Within DFT-PBEsol, Nowotny–Juza ZnLiP (+2% biaxial strain parallel to (001)) is found to have a volume of 16 Å³/atom. In the lab, unstrained ZnLiP (F-43m) shows a volume of 16.08 Å³/atom (diffraction). NbYO₄ [P4̄m2] (5 GPa) was studied in DFT-r2SCAN, where its volume equals 11 Å³/atom. In the lab, NbYO4 (C2/c) at ambient pressure shows a volume of 12.36 Å³/atom (diffraction).